cubic YPd (Pm-3m) by PBE => mean atomic volume 21.8 Å³ per atom
monoclinic Ca₃YNi₆ (Cm) by r²SCAN => mean atomic volume 17.6 Å³ per atom
Ca2Pd6B (P4/mmm) by r²SCAN => mean atomic volume 16.1 Å³ per atom
K2BaSnTe4 (I-42m) by r2SCAN+rVV10 => mean atomic volume 36.8 Å³ per atom
monoclinic Be₂(BO₃)(OH) (P2₁) by r2SCAN+rVV10 => mean atomic volume 8.1 Å³ per atom [measured: Be2(BO3)(OH) (Pbca): volume 8.27 Å³/atom (diffraction)]
monoclinic BaYI₅ (P2₁/m) by r2SCAN+rVV10 => mean atomic volume 41.9 Å³ per atom
cubic RbCdAlF₆ (F-43m) by r²SCAN => mean atomic volume 14.8 Å³ per atom
monoclinic Sr(H₂PO₂)₂ (C2/c) by r2SCAN+rVV10 => mean atomic volume 12.0 Å³ per atom [measured: volume 12.49 Å³/atom (293 K, diffraction)]
tetragonal InGaSiTe₄ (I-4) by r²SCAN => mean atomic volume 34.8 Å³ per atom
rock-salt YN by PBE => mean atomic volume 14.8 Å³ per atom [measured: volume 14.50 Å³/atom (diffraction)]
tetragonal Pt₆Pb₂P (I4/mmm) by r²SCAN => mean atomic volume 18.0 Å³ per atom
tetragonal BiTh₂N₂ (I4/mmm) by r2SCAN+rVV10 => mean atomic volume 23.1 Å³ per atom [measured: volume 22.62 Å³/atom (diffraction)]
monoclinic PbGeS₂ (P2₁/m) by vdW-DF3-opt2 => mean atomic volume 23.5 Å³ per atom
Cu2MgGeO4 (C2/c) by r²SCAN => mean atomic volume 10.8 Å³ per atom
LiTiO(PO4) (Aem2) by r²SCAN => mean atomic volume 10.9 Å³ per atom [measured: LiTiO(PO4) (Pnma): volume 10.67 Å³/atom (diffraction)]
SmPdAu2 (P4/mmm) by r²SCAN => mean atomic volume 19.8 Å³ per atom
MoP2 (C2/m) by r²SCAN => mean atomic volume 14.7 Å³ per atom
orthorhombic HgSO₄ (Pmn2₁) by HSE06+D3 => mean atomic volume 12.6 Å³ per atom [measured: volume 12.59 Å³/atom (diffraction)]
ScBeSi (I41md) by r²SCAN => mean atomic volume 15.1 Å³ per atom
hexagonal Nb₅Ge₃B (P6₃/mcm) by r²SCAN => mean atomic volume 15.4 Å³ per atom
monoclinic CaAlTaO₅ (C2/c) by r²SCAN => mean atomic volume 12.6 Å³ per atom [measured: CaAlTaO5 (P21/c): volume 12.47 Å³/atom (170 K, diffraction)]
tetragonal Zr₂Pt₂GaSb (P-4m2) by r²SCAN => mean atomic volume 20.7 Å³ per atom
orthorhombic NdMgSn (Pnma) by r²SCAN => mean atomic volume 27.0 Å³ per atom
hexagonal Mo₂TcC₃ (P-62m) by r²SCAN => mean atomic volume 10.2 Å³ per atom
AcIrGaSn2 (Cmcm) by r²SCAN => mean atomic volume 24.0 Å³ per atom
cubic Na₄Pd₉Pb₃ (Pm-3m) by r2SCAN+rVV10 => mean atomic volume 17.2 Å³ per atom
triclinic BiICl₂ (P-1) by vdW-DF3-opt2 => mean atomic volume 35.3 Å³ per atom
CsPaO3 (P63/mmc) by r2SCAN+rVV10 => mean atomic volume 19.9 Å³ per atom
CaNi2Al4Si3 (P-3m1) by r²SCAN => mean atomic volume 16.8 Å³ per atom
cubic LuRu₂ (Fd-3m) by r²SCAN => mean atomic volume 17.0 Å³ per atom
orthorhombic LaRu₂C₂ (Fddd) by r²SCAN => mean atomic volume 14.1 Å³ per atom
orthorhombic Ir₇Al (Cmmm) by r²SCAN => mean atomic volume 14.1 Å³ per atom